DFT results

Formula & Symmetry & Case & measured & Theory & Calculated VBM–CBM gap [eV] \\
\hline
Li$_5$HF$_4$ & R$\bar{3}$m & - & - & HSE06 & 6.54 \\
In$_2$Al$_3$P$_5$ & R3m & +2% biaxial strain in the (0001) plane & - & TPSS & 1.30 \\
Zr2Pt2GaBi & I-42d & - & - & HSE06 & 1.28 \\
Ta5In11 & P4mm & - & - & r2SCAN & 0.00 \\
rhombohedral BiFeO3 & R3c & +1.8% shear strain between [0001] and [11-20] & - & PBEsol & 0.85 \\
YRu & Pm$\bar{3}$m & -2.25% uniaxial strain along [111], other dimensions held & - & r2SCAN & 0.00 \\
zirconium monosulfide & P4/nmm & -2% uniaxial strain along [100] & unstrained ZrS (NaCl type, Fm-3m): band gap = 0 eV (a metal, no gap) & HSE12s & 0.00 \\
Nb$_6$C$_5$P & P$\bar{3}$1m & - & - & LDA & 0.00 \\
potassium tetratitanate & C2/m & +2.4% uniaxial strain along [010], other dimensions held & unstrained K2Ti4O9 (C2/m): band gap = 3.54 eV (optical absorption edge) & DD-RSH-CAM & 6.55 \\
CaMg$_2$AsSb & P3m1 & - & - & r²SCANh & 1.79 \\
C14H18Ag2Cl4N2 & C2/m & +1.5% biaxial strain in the (001) plane & - & HISS & 1.78 \\
Cu$_2$CaSiS$_3$Se & Cm & - & - & GW (G0W0 from r²SCAN) & 2.38 \\
Ag$_5$Li$_3$ & P4/mmm & +1% biaxial strain in the (110) plane, other dimensions held & - & optB88-vdW & 0.00 \\
Sn2NiF6 & P-3 & spins alternating (10-11) planes & - & B3LYP & 4.84 \\
ZnMgAsO4F & C2/c & - & - & mBJ & 5.52 \\
SrPbMgH6 & P3m1 & +1.2% shear strain between [0001] and [1-100] & - & HSE06 & 2.18 \\